Computed values

crystal & space group & system & functional & remark & result & experiment \\
\hline
Mn$_3$ZnC & Pm$\bar{3}$m & Ga$_\text{Zn}$ defect, 1 in every 7 substituted & r2SCAN & - & energy of substitution -0.27 eV & - \\
CaHgBr$_2$ & R$\bar{3}$m & - & PET-OMat-S (machine-learned potential) & doubtful: it relaxed to a cell whose proportions differ from the given one's by over 8% & mean atomic volume 41.6 Å^3/atom & - \\
TiTa2NbC4 & P4/mmm & - & vdW-DF-cx & - & density of states within about 0.4 eV of the Fermi energy 0.323 states/eV per atom & - \\
(100) FrTl$_2$Cl$_3$ surface & I4/mmm & 9.4-Å-thick slab & PBEsol & - & E$_{surf}$ 0.12 J m⁻² & - \\
YbCuPbSe$_3$ & Cmcm & neutral Pb$_\text{Yb}$ defect, 36-atom cell, μ$_i$ = μ$_i$(pure element) & MACE-MPA-0 (machine-learned potential) & - & formation enthalpy 3.13 eV & - \\
(010) Ta$_2$W$_4$Mo surface & Cm & 6.7-Å-thick slab & HSE06 & - & E$_{vac}$ − E$_F$ 4.88 eV & - \\
NbZn$_2$Ga & P4/mmm & neutral Ga$_\text{Nb}$ defect, 32-atom cell, μ$_i$ = μ$_i$(pure element) & optB88-vdW & doubtful: it includes the strain energy of another functional's geometry & formation enthalpy 2.31 eV & - \\
NpAs$_2$ & P4/nmm & - & PET-OMat-S (machine-learned potential) & - & mean atomic volume 21.1 Å^3/atom & volume 20.95 Å³/atom (diffraction) \\
Sr3Co2O4Cl2 & I4/mmm & (101) surface, 3.8 Å film & r2SCAN+rVV10 & - & E$_{vac}$ − E$_F$ 4.40 eV & - \\
Cd2Hg3S2Se3 & Cm & - & Stillinger-Weber (force field) & - & transverse acoustic velocity v$_T$ in polycrystalline form 1.922 km s⁻¹; Debye temperature derived from elastic moduli 213.9 K & - \\
Ti2RuAl3 & P63/mmc & (10-10) surface, 13.2 Å film & vdW-DF3-opt2 & doubtful: it includes the strain energy of another functional's geometry & E$_{surf}$ 1.76 J m⁻² & - \\
LiAgPb$_2$Cl$_6$ & R3 & neutral Ag$_\text{Pb}$ defect (site 1 of 2), 40-atom cell, μ$_i$ = μ$_i$(pure element) & HSE06 & doubtful: it includes the strain energy of another functional's geometry & formation enthalpy 3.29 eV & - \\